First-principles data

Hg₄SSe₃ (space group P3m1) was studied in DFT-PBEsol, where its mean atomic volume equals 28.2 Å³ per atom.
C3H20N4O10 (space group Fmm2) was studied in SevenNet-l3i5+D3(BJ) (machine-learned potential), where its mean atomic volume equals 7.9 Å³ per atom. Experiment gives it a volume of 8.10 Å³/atom (diffraction).
HfIn₂O₇Si (space group Cm) (+1.6% uniaxial deformation along [001]) was studied in DFT-HSE06, where its mean atomic volume equals 13.6 Å³ per atom.
sodium chromium disulfide (NaCrS₂) (space group P3̄m1) was studied in DFT-PBEsol, where its mean atomic volume equals 17.5 Å³ per atom. Measurements on NaCrS2 (R-3m) find a volume of 17.67 Å³/atom (4 K, diffraction).
Within DFT-PBEsol, GaGeIn₂La₆ (space group F222) is found to have a mean atomic volume of 28.7 Å³ per atom.
Within SevenNet-0 (machine-learned potential), Al₂BaBi₂O₇ (space group R32) (-1% uniaxial deformation along [0001]) is found to have a mean atomic volume of 18.3 Å³ per atom.
Within DFT-PBEsol, hexagonal Ni₃Sn (-1% uniaxial deformation along [0001]) is found to have a mean atomic volume of 12.4 Å³ per atom. Measurements on unstrained Ni3Sn (P63/mmc) find a volume of 12.89 Å³/atom (diffraction).
Within DFT-PBEsol, BiSc₂Se (space group R3m) is found to have a mean atomic volume of 22.8 Å³ per atom.
InPd₃Zn₂ (space group P4/mmm) (-3.6% uniaxial deformation along [100]) was studied in PET-MAD-S 1.6 (machine-learned potential), where its mean atomic volume equals 15.0 Å³ per atom.
Within DFT-PBEsol, Ni2Co3Ge (space group P-3m1) is found to have a mean atomic volume of 10.8 Å³ per atom.
Within DFT-PBEsol, Cd₂Mg₃O₈Zn₃ (space group Cm) (pressurized to 6 GPa) is found to have a mean atomic volume of 12.3 Å³ per atom.
Within DFT (LDA), Cu₂MgTe₄Ti (space group I4̄) is found to have a mean atomic volume of 27.7 Å³ per atom.
Within SOGGA, Br₆ClCu₃I₂ (space group C2/m) is found to have a mean atomic volume of 25.1 Å³ per atom.
Within PET-OMat-S (machine-learned potential), AlCu₂Nb (space group P4/mmm) is found to have a mean atomic volume of 14.1 Å³ per atom.
Se₈SnTl₄ (space group R3m) (-1.5% uniaxial deformation along [0001]) was studied in DFT-r2SCAN, where its mean atomic volume equals 29.2 Å³ per atom.
Within MACE-MPA-0 (machine-learned potential), Co₃Ni₂Rh (space group Amm2) is found to have a mean atomic volume of 11.6 Å³ per atom.
NaBaSnNbO6 (space group F-43m) was studied in MACE-MPA-0 (machine-learned potential), where its mean atomic volume equals 13.7 Å³ per atom.
Within DFT (LDA), iron monoboride (FeB) (space group P6̄m2) is found to have a mean atomic volume of 7.8 Å³ per atom. When FeB (Pnma) is measured, the volume is 8.23 Å³/atom (300 K, diffraction).
Al₄Ni₃Ru (space group P4/mmm) was studied in TM, where its mean atomic volume equals 12.1 Å³ per atom.
AlCo₃Mo₂ (space group P6₃/mmc) was studied in EAM (force field), where its mean atomic volume equals 13.9 Å³ per atom.
IrMoRu₅W (space group C2) was studied in DFT-PBEsol, where its mean atomic volume equals 13.9 Å³ per atom.
Co₄Ge₄TaV₃ (space group Pm) was studied in DFT-HSE06, where its mean atomic volume equals 12.7 Å³ per atom.
Within DFT-r2SCAN, NiPd₄Ru₄ (space group I4/mmm) (+1% uniaxial deformation along [001]) is found to have a mean atomic volume of 14.0 Å³ per atom.
NaO₂Tb (space group R3̄m) was studied in DFT-r2SCAN, where its mean atomic volume equals 14.0 Å³ per atom.
FH₄Na₅ (space group R3̄m) ((0001) biaxial strain, ε = -0.5%) was studied in DFT-HSE06, where its mean atomic volume equals 13.4 Å³ per atom.
Within DFT-r2SCAN, hexagonal FeGeMn (+1% uniaxial deformation along [11̄00]) is found to have a mean atomic volume of 13.1 Å³ per atom.
Within PET-OMAD-S (machine-learned potential), AuCs₃Ge₄ (space group Pmmn) (-0.5% uniaxial deformation along [010]) is found to have a mean atomic volume of 34.9 Å³ per atom. When unstrained AuCs3Ge4 (Pmmn) is measured, the volume is 35.69 Å³/atom (diffraction).
Bi4S3Te3 (space group Cm) (-3% biaxial strain in the (0001) plane) was studied in PET-OMat-S+D3(BJ) (machine-learned potential), where its mean atomic volume equals 28.6 Å³ per atom.
FeSbO4 (space group I41md) (-2.4% biaxial strain in the (001) plane) was studied in DFT-PBEsol, where its mean atomic volume equals 10.7 Å³ per atom.
Within PET-MAD-S 1.6 (machine-learned potential), AsCu₃S₄ (space group P4̄3m) is found to have a mean atomic volume of 18.2 Å³ per atom. When AsCu3S4 (Pmn21) is measured, the volume is 18.37 Å³/atom (diffraction).
Within DFT-PBEsol, AgGdO₂ (space group R3̄m) is found to have a mean atomic volume of 16.8 Å³ per atom.
Within CHGNet 0.3.0 (machine-learned potential), AgCo₆Cu (space group Pmm2) is found to have a mean atomic volume of 12.0 Å³ per atom.